Computed values

compound & symmetry & system & theory & remark & calculated smallest direct gap [eV] & experimental value \\
\hline
GeSb$_{2}$Se$_{4}$ & R3m, no. 160 & two-dimensional (2D) nanosheet, 1-layer-thick film & rev-vdW-DF2 & doubtful: the gap is so narrow that the bands may be crossed or inverted & 0.409 & - \\
zinc blende CdSe & - & (110) surface plane, 17.2 Å slab & GLLB-SC & - & 2.036 & bulk CdSe (sphalerite, F-43m): band gap = 1.7 eV (300 K, direct) \\
Sc$_{2}$GaN$_{3}$ & I4/mmm, no. 139 & (001) surface plane, 19.7 Å slab & DFT-PBEsol & - & 0.198 & - \\
ordered Hf$_{0.5}$Ti$_{0.5}$CoSb & R3m, no. 160 & (11$\bar{2}$0) surface plane, 8.4 Å slab & DFT-HSE06 & - & 0.759 & - \\
chalcopyrite BeSiAs2 & I-42d & (110) surface, 15.1 Å film & HSE06@PBE & - & 1.732 & - \\
wurtzite-derived ZnSiN$_{2}$ & - & (010) surface plane, 9.5 Å slab & DFT-PBE & - & 2.600 & - \\
GeBiSbTe4 & R3m & sheet, 2 layers & GLLB-SC & - & 0.844 & bulk GeBiSbTe4 (trigonal, R-3m): band gap = 0.2 eV \\
cristobalite-type GeO$_{2}$ & P4$_{1}$2$_{1}$2, no. 92 & (001) surface plane, 9.0 Å slab & vdW-DF & - & 2.338 & bulk GeO2 (rutile, P42/mnm): optical gap = 5.35 eV (direct-allowed transition) \\
Bi$_{2}$SeTe$_{2}$ & R3m, no. 160 & two-dimensional (2D) nanosheet, 3-layer stack & DFT (LDA) & - & 0.233 & bulk Bi2SeTe2 (kawazulite, rhombohedral tetradymite-type, R-3m): band gap = 0.3 eV (single crystal, 295 K, infrared reflectance with Kramers-Kronig analysis) \\
CuPt-ordered GaP$_{0.5}$As$_{0.5}$ & R3m, no. 160 & (11$\bar{2}$0) surface plane, 6.0 Å slab & WC & - & 0.607 & GaP0.5As0.5 (alloy, F-43m): smallest direct gap = 2.04 eV (polycrystal, 1e+17 carriers per cm³, 300 K, electroreflectance) \\
YAlO$_{3}$ & R$\bar{3}$c, no. 167 & (11$\bar{2}$0) surface plane, 7.9 Å slab & WC & - & 4.057 & - \\
galena (PbS) & Fm$\bar{3}$m, no. 225 & - & DFT-HSE06 & - & 0.702 & smallest direct gap = 0.41 eV (rocksalt, 300 K) \\
Rb$_{2}$SnO$_{2}$ & P2$_{1}$2$_{1}$2$_{1}$, no. 19 & (100) surface plane, 11.8 Å slab & HSE06+D3(BJ) & - & 2.652 & - \\
YInScAlN4 & Cm & (010) surface, 3.5 Å film & DFT-PBE & - & 1.567 & - \\
WMoSe4 & Pm & sheet, 2 layers & HSE06@PBE & - & 1.855 & bulk WMoSe4 (alloy, P63/mmc): smallest direct gap = 1.56 eV (optical absorption at room temperature) \\
cubic AlP & - & - & r2SCAN+D3(BJ) & - & 3.958 & smallest direct gap = 3.62 eV (zincblende, 300 K, excitonic gap, photoluminescence) \\